According to hybrid DFT (HSE06), the (112̄0) surface of Pb₄CdSTe₄ in R3m, rhombohedral (film thickness 4.4 Å) has a calculated band gap of 1.86 eV.
According to hybrid DFT (HSE06), a (110) film of InSb (about 9 Å thick, with As for the outermost Sb) has a calculated band gap of 1.10 eV.
According to AM05, the (11-20) surface of TaPbSe2 in P-6m2 (8.5 Å film) has a calculated band gap of 0.00 eV. Measurements on bulk TaPbSe2 (P-6m2) find a band gap of 0 eV (a metal, no gap).
At the hybrid DFT (HSE06) level, the (112̄0) surface of wurtzite BeTe (film thickness 16.0 Å) shows a calculated band gap of 2.94 eV. Experiment gives bulk BeTe (zincblende, F-43m) a band gap of 2.7 eV.